crystal  symmetry  system  theory  result  experiment
ordered Ga₀.₂Al₀.₈Sb  Imm2  ε_biax = -0.75% in the (010) plane  PET-OMAD-S (machine-learned potential)  strain energy 1.080 meV/atom; ⟨σ∥⟩ (tension positive) -0.795 GPa  -
γ-TiH  P4₂/mmc  under 2.5 GPa  MS2  density of states N(E) averaged over approximately EF ± 0.2 eV 0.478 states/eV per atom; average vF 2.843 10⁵ m/s  -
SnHfO₄  Cmmm  -1.2% axial strain in the [100] direction  PBE  computed band gap 2.5 eV  -
TiO₂(B)  -  -0.75% axial strain in the [010] direction  PET-MAD-S 1.6 (machine-learned potential)  volume 12 A^3/atom  unstrained TiO2 (P42/mnm): volume 10.41 Å³/atom (diffraction)